Calculated properties

| compound | space group | system | method | remark | result | experiment |
|---|---|---|---|---|---|---|
| Ba2SbNbTe6 | P-3m1, trigonal | at 2 GPa | HSE06 | - | calculated energy band gap 0.0 eV | - |
| rock salt lead selenide | Fm-3m, cubic | - | vdW-DF-cx | - | volume per atom 29 A^3/atom | volume = 28.67 Å³/atom (298 K, diffraction) |
| AlBiO3 | R-3, rhombohedral | (0001) in-plane biaxial strain of +2.4%, no out-of-plane cell relaxation | MACE-MPA-0+D3(BJ) (machine-learned potential) | without LO-TO splitting | ω_max(Γ) 631 cm-1 | - |
| Li2Fe3TeO8 | P63mc | at 3 GPa | PBEsol | - | net magnetic moment μ 0.8 μB/atom | - |
| IrHf2TaO8 | Cmm2, orthorhombic | - | LDA | - | volume per atom 12 A^3/atom | - |
| TiWO5 | Amm2, orthorhombic | - | r²SCAN | doubtful: it includes the strain energy of another functional's geometry | formation energy -2.6 eV/atom | - |
| Nb2V3Mo3 | Pmm2, orthorhombic | - | PBEsol | - | DOS within ~0.2 eV of EF 1.034 states/eV per atom | - |
| Bi2RuFeO6 | R3, rhombohedral | - | WC | - | DOS within ~0.2 eV of EF 0.610 states/eV per atom; spin polarization around the Fermi energy 35.43 %; maximum spin magnetic moment on a single atom 3.660 μ_B | - |
| ordered Ge0.25Si0.75 | Cm, monoclinic | +1% [001] uniaxial strain | PBE | - | mh* (harmonic average over directions) 0.258 m0; strain energy 0.857 meV/atom; σ_uniaxial (tensile > 0) 1.177 GPa | - |
| Hg2GeSe4 | I-4, tetragonal | (100) in-plane biaxial strain of +0.5% | r²SCAN | - | strain energy 0.127 meV/atom; mean in-plane stress σ∥ (positive = tensile) 0.193 GPa | - |
| LiCaGaAs2 | P3m1, trigonal | (0001) in-plane biaxial strain of -3.6%, no out-of-plane cell relaxation | SevenNet-l3i5+D3(BJ) (machine-learned potential) | - | lowest ω_opt(Γ) (< 0 if imaginary) 86.76 cm-1 | - |
| CrSb2 | Fdd2 | -1.5% biaxial strain in the (010) plane | LDA | - | net magnetic moment μ 0.0 μB/atom | unstrained CrSb2 (I4/mcm): saturation moment per atom = 0.4 μB (saturation moment) |
| bcc tantalum | - | - | PET-OMat-S (machine-learned potential) | - | G_Hill 34.40 GPa; VRH Young's modulus 97.26 GPa; single-crystal elastic constant C11 226.2 GPa; single-crystal elastic constant C12 167.9 GPa; single-crystal elastic constant C44 38.41 GPa; ν (Hill average) 0.413 | shear modulus = 70 GPa, Young's modulus = 185 GPa (annealed), C11 = 260.2 GPa (bcc, 298 K), C12 = 161 GPa (bcc, single crystal, 298 K), C44 = 82.5 GPa (at 25 °C, by ultrasonic pulse superposition, on a single crystal), Poisson's ratio = 0.34 (polycrystal, 295 K) |
| Ti4CN3 | Pmmm, orthorhombic | - | PW91 | - | DOS within ~0.2 eV of EF 0.393 states/eV per atom | - |
| ordered Ta0.25Nb0.75As0.5P0.5 | Cm, monoclinic | - | PET-OMat-S (machine-learned potential) | - | bulk elastic modulus 176 GPa | - |
| LiAgGa2 | P2/m, monoclinic | - | MACE-MPA-0 (machine-learned potential) | - | lowest ω_opt(Γ) (< 0 if imaginary) 42.45 cm-1 | - |